Computed values

With r²SCAN+rVV10, we obtain for CaSO4·2H2O (space group C2/c) a G of 19.1 GPa, an E of 51.0 GPa, a Poisson ratio of 0.33, a volumetric mass density of 2.39 g/cm^3, a hydrostatic bulk modulus of 49.7 GPa and a universal elastic anisotropy (A_U) of 1.4. As measured, it has a shear modulus of 15.4 GPa (gypsum, single crystal, 298 K), a Poisson's ratio of 0.337 (295 K, Voigt-Reuss-Hill average of measured elastic constants), a density of 2.3 g/cm³ (alabaster, massive) and a bulk modulus of 42 GPa (gypsum, single crystal, 298 K, adiabatic).
With DFT-r2SCAN, we obtain for the Fe-Rh-Pt compound Fe2RhPt (space group P4/mmm, no. 123) an absolute value of the spin moment μ_S at the Fe site (SOC included) of 3.32 μ_B.
Calculations on the Cs-Rb-Tl-Bi compound CsRbTlBi (space group Imm2, no. 44) with r²SCAN+rVV10 yield a volume of 43.3 A^3/atom.
With r²SCAN+rVV10, we obtain for ScSnTe3 (scandium tin telluride) (space group P21/m, no. 11) a nearest-neighbour Sc–Te distance of 2.88 angstrom and a nearest-neighbour Sn–Te distance of 2.89 angstrom.
With DFT-r2SCAN, we obtain for F2 I1 O2 Tl1 (space group Pca21, no. 29) a formation energy from the elements of -1.15 eV atom⁻¹.
With DFT-r2SCAN, we obtain for B1 S5 Y6 (space group C2/m, no. 12) a perceptual lightness L* of 59, a CIE 1976 a* coordinate of 7, a colour coordinate b* of 14 and a CIELAB chroma of 15.
Calculations on Rb3Pb2US6 (rubidium lead uranium sulfide) (space group C2/m, no. 12) with r²SCAN+rVV10 yield a main component V_zz of the EFG tensor at Pb of -0.84 ×10²¹ V/m² and an electric field gradient asymmetry η at the lead nucleus of 0.28.
With r²SCAN+rVV10, we obtain for Po3 Sc2 (space group C2/m, no. 12) a formation energy from the elements of -1.11 eV atom⁻¹.
With DFT-r2SCAN, we obtain for Ba8Ru3N8 (space group C2/m) a largest spin magnetic moment in an atom-centered sphere of 0.55 μ_B.
With DFT-r2SCAN, we obtain for CaCoGe3 (space group I4mm) an incompressibility of 92 GPa.
With r²SCAN+rVV10, we obtain for Sc6GaTe5 (scandium gallium telluride) (space group C2/m, no. 12) a G of 39.9 GPa, an E of 99.9 GPa, a Poisson ratio of 0.25, a volumetric mass density of 5.49 g/cm^3, a hydrostatic bulk modulus of 66.9 GPa and a universal elastic anisotropy (A_U) of 0.69.
With DFT-r2SCAN, we obtain for Mg3Ag4Ge (magnesium silver germanide) (space group I4/mmm, no. 139) a position of the reflectivity dip of 580 nm and a R at the reflectance dip of 65 %.
Calculations on Hf5O2N5 (space group C2/m) with DFT-r2SCAN yield an interband contribution to ε_2 at 0.5 eV of 1.4, an interband contribution to ε_2 at 0.75 eV of 2.0, an interband contribution to ε_2 at 1 eV of 2.5, an interband contribution to ε_2 at 1.25 eV of 1.8, an interband contribution to ε_2 at 1.5 eV of 2.9 and an interband contribution to ε_2 at 2 eV of 3.4.
Calculations on lead vanadate fluorapatite (Pb5V3O12F) with DFT-r2SCAN yield a nearest-neighbour V–O distance of 1.71 angstrom, a nearest-neighbour Pb–O distance of 2.43 angstrom and a nearest-neighbour Pb–F distance of 2.49 angstrom.
With r²SCAN+rVV10, we obtain for La3YSc3Se8 (lanthanum yttrium scandium selenide) (space group R-3m, no. 166) a main component V_zz of the EFG tensor at La of -2.46 ×10²¹ V/m², an electric field gradient asymmetry η at the lanthanum nucleus of 0.45, an absolute value of eQV_zz/h at the lanthanum nucleus of 12.2 MHz, a highest nuclear quadrupole resonance frequency of lanthanum of 2.57 MHz, a main component V_zz of the EFG tensor at Y of 0.40 ×10²¹ V/m² and an electric field gradient asymmetry η at the yttrium nucleus of 0.00.
With r²SCAN+rVV10, we obtain for Cl8 S9 Ta4 (space group I4mm, no. 107) an E_coh (SOC) of 4.47 eV atom⁻¹.
Calculations on Au1 P1 Sb2 (space group Pmm2, no. 25) with DFT-r2SCAN yield a P 3p electron count per atom (filled states) of 3.6 and an E_F-referenced center of mass of the occupied P 3p partial DOS of -3.68 eV.
With DFT-r2SCAN, we obtain for SrAl2Si2 (space group Pnma) a resistivity × MFP, worst axis of 598 ×10⁻¹⁶ Ω m².
Calculations on SrOs2O8 (strontium osmium oxide) (space group C2/m, no. 12) with r²SCAN+rVV10 yield a density of states at the Fermi energy including spin-orbit interaction of 0.49 per eV per atom.
Calculations on the Mn-Ni-Pd compound MnNiPd6 (space group P4/mmm, no. 123) with DFT-r2SCAN yield a Mn magnetic moment of 4.17 μ_B and a Ni magnetic moment of 1.09 μ_B.
Calculations on LuBiO3 (space group R3c) with DFT-r2SCAN yield an average Bader charge of Lu of 2.19 e, an average Bader charge of Bi of 1.87 e and an average Bader charge of O of -1.35 e.
With DFT-HSE06, we obtain for BaPtSeO6 (space group P312) a theoretical energy gap of 3.86 eV.
Calculations on MoO2(HPO4)·H2O (space group P21/m) with r²SCAN+rVV10 yield a ∂E_g/∂p of 15.5 meV/GPa, a theoretical volume deformation potential of the band gap a_V of -0.46 eV, a theoretical direct-gap volume deformation potential a_V of -0.44 eV and a hydrostatic bulk modulus of 29.8 GPa.
Calculations on the Sr-Ca-Mg compound Sr2Ca7Mg2 (space group C2/m, no. 12) with DFT-r2SCAN yield a theoretical energy gap of 0.00 eV.
With DFT-r2SCAN, we obtain for the Ba-Co-Al compound BaCo2Al3 (space group Cmcm, no. 63) a volume of 18.3 A^3/atom.
Calculations on C4 Na1 O12 Zn3 (space group R32, no. 155) with DFT-r2SCAN yield a volume of 10.2 A^3/atom.
With r²SCAN+rVV10, we obtain for Br7 S1 Zr3 (space group P3m1, no. 156) a m_e* in the ab plane of 6.7 m₀ and an electron effective mass along c of 5.8 m₀.
With DFT-r2SCAN, we obtain for Li1 S7 Si1 Y3 (space group P63, no. 173) an energy above hull (E_hull) of 0.0 meV/atom, a cohesion energy of 5.19 eV atom⁻¹ and a volumetric mass density of 3.64 g/cm^3.
With DFT-r2SCAN, we obtain for La3Mg4Ir4 (space group Immm) an average Bader volume of La of 21.7 Å^3, an average Bader volume of Mg of 6.5 Å^3 and an average Bader volume of Ir of 36.2 Å^3.
With r²SCAN+rVV10, we obtain for C34H20CaO8 (space group P-1, no. 2) an elastic modulus c44 of 17.3 GPa, an elastic modulus c55 of 22.8 GPa, an elastic modulus c66 of 7.3 GPa, an elastic modulus c14 of -7.0 GPa, an elastic modulus c15 of 15.0 GPa and an elastic modulus c16 of -3.0 GPa.
Calculations on the Mg-Ag-Ga compound Mg2Ag3Ga (space group P2/m, no. 10) with DFT-r2SCAN yield a volume of 17.5 A^3/atom.
Calculations on the Ta-W-Mo compound TaW2Mo (space group Imm2, no. 44) with DFT-r2SCAN yield a main component V_zz of the EFG tensor at Ta of 2.97 ×10²¹ V/m², an electric field gradient asymmetry η at the tantalum nucleus of 0.40, an absolute value of eQV_zz/h at the tantalum nucleus of 228 MHz, a highest nuclear quadrupole resonance frequency of tantalum of 48.0 MHz, a main component V_zz of the EFG tensor at Mo of -1.33 ×10²¹ V/m² and an electric field gradient asymmetry η at the molybdenum nucleus of 0.38.